{"formula": "Hg2AuS2F", "sg": "C2", "xc": "r²SCAN+D4", "mean atomic volume [Å³/atom]": 22}
{"formula": "Pd2As", "sg": "Fm-3m", "xc": "r2SCAN meta-GGA", "mean atomic volume [Å³/atom]": 17, "expt.": "Pd2As (Cmc21): volume = 14.98 Å³/atom (diffraction)"}